DFT results

Ta2HfC2Si (I4mm) by DFT-PBEsol -> volume 14.2 Å³ per atom
V2HfC (Cmmm, orthorhombic) by DFT-HSE06 -> density of states within about 0.2 eV of the Fermi level 0.478 states/eV per atom, mean Fermi velocity 4.346 10⁵ m/s
In2K3Br5 (I4/mmm, tetragonal), +3.38% shear deformation between [110] and [001] by DFT-HSE06 -> calculated smallest direct gap 2.518 eV, energy relative to the unstrained cell 0.563 meV/atom, shear stress 0.143 GPa
MnFeNb2 (Fm-3m, cubic) by MACE-MPA-0 (machine-learned potential) -> volume 14.5 Å³ per atom
Al3InN3As (Pm, monoclinic), under an applied pressure of 16 GPa by DFT-PBEsol -> lowest optical phonon at the zone centre (negative if imaginary) 63.02 cm⁻¹
Mg4STe3 (Cm), +2% biaxial strain in the (001) plane by DFT-r2SCAN -> longest distance from S to its first shell of neighbours 2.581 Å, strain normal to the (001) plane -2.381 %
PbGe2F6 (C2/m, monoclinic) by DFT-PBEsol -> electron effective mass 0.77 electron masses
LiY3Mg2 (P4/mmm, tetragonal) by DFT-PBEsol -> volume 26.0 Å³ per atom
Ni5Fe (P-6m2, hexagonal) by PET-OMat-S (machine-learned potential) -> bulk modulus 174 GPa
K3GeSe3 (C2/m, monoclinic), -3.6% biaxial strain parallel to (010), zero out-of-plane strain by DFT-PBEsol -> static dielectric constant 8.4
SnHf2Sb3 (P-4m2, tetragonal) by PET-OMAD-S (machine-learned potential) (remark: without LO-TO splitting) -> highest zone-center phonon 198 cm⁻¹
AuLaS2 (P21/m, monoclinic) by PET-OMat-S (machine-learned potential) -> bulk modulus 44 GPa
In4NP2As (Pmm2, orthorhombic) by DFT-HSE06 -> density of states within about 0.4 eV of the Fermi level 0.024 states/eV per atom, shear modulus (Hill average) 36.71 GPa, Young's modulus (Hill average) 94.81 GPa, Poisson's ratio (Hill average) 0.291, Vickers hardness (empirical estimate) 5.543 GPa, longitudinal speed of sound in a polycrystal 4.789 km/s
HgCd2STe2 (Imm2, orthorhombic) by DFT-PBEsol -> formation energy -0.33 eV per atom
NiCaSiGe2 (I4mm, tetragonal), using the CaPtSiGe2 cell parameters by DFT-r2SCAN -> phonon-limited resistivity at 300 K 25.7 μΩ cm
V3S2 (I4/mmm, tetragonal), under an applied pressure of 1.5 GPa by r²SCAN+D3(BJ) -> volume 14.0 Å³ per atom
ordered AlP0.75As0.25 (P-4m2, tetragonal) by DD-RSH-CAM -> calculated smallest direct gap 2.292 eV
ordered Mg0.75Zn0.25O (Pmmm, orthorhombic), under an applied pressure of 4 GPa by rigid-ion Morse (force field) -> volume 9.2 Å³ per atom
Mg6SeTe5 (R3), +2% biaxial strain in the (10-10) plane by DFT-PBEsol -> energy relative to the unstrained cell 4.298 meV/atom, mean in-plane stress, positive in tension 1.097 GPa
SiTe (Cmc21, orthorhombic) by r²SCAN+D3(BJ) -> lattice constant a 3.833 Å, lattice constant b 14.73 Å, lattice constant c 4.061 Å, density 4.511 g/cm³, mean distance to the nearest neighbour 2.450 Å
Zn3CdS3Te (P3m1, trigonal) by DFT-HSE06 -> calculated band gap 1.13 eV
ZrLiNO (Pmmn, orthorhombic) by DFT-PBEsol -> static dielectric constant 36.2
In5N3P2 (R-3m) by PET-OMat-S (machine-learned potential) -> bulk modulus 108 GPa
alpha-Li2O by rigid-ion Morse (force field) -> volume 8.2 Å³ per atom; vs measured: volume 8.22 Å³/atom (diffraction)
Pd2YAs2 (P-3m1, trigonal) by HISS+SOC -> density of states within about 0.2 eV of the Fermi level 0.532 states/eV per atom
Au2MgSiSe4 (Pmn21, orthorhombic) by DFT-r2SCAN -> formation energy -0.51 eV per atom
ZnSn3O4 (Pm, monoclinic) by DFT-r2SCAN -> density 5.151 g/cm³, lattice constant a 5.644 Å, lattice constant b 3.320 Å, β of the conventional cell 92.86 °
LiLuSeTe (P3m1) by PET-MAD-S 1.6 (machine-learned potential) -> formation energy -1.66 eV per atom
Nb3Fe (Fm-3m), on the lattice of Nb3Ru by HISS -> calculated band gap 0.00 eV
Al5In2Sb7 (R3m, rhombohedral) by DFT-PBEsol -> hole mass (harmonic mean over directions) 0.130 m_e, shear modulus (Hill average) 26.32 GPa, Young's modulus (Hill average) 67.22 GPa, elastic constant C11 89.91 GPa, elastic constant C12 32.72 GPa
Ba2In2O5 (I-42m) by evGW0@r²SCAN -> calculated smallest direct gap 3.392 eV; vs measured: Ba2In2O5 (Ima2): optical gap 2.94 eV (at an unstated temperature, by diffuse reflectance spectroscopy, on a polycrystal)
Zn4Mg3S7 (R3m, rhombohedral) by DFT-PBEsol -> hole mass (harmonic mean over directions) 0.559 m_e, shear modulus (Hill average) 25.01 GPa, Young's modulus (Hill average) 66.85 GPa, elastic constant C11 110.1 GPa, elastic constant C12 49.75 GPa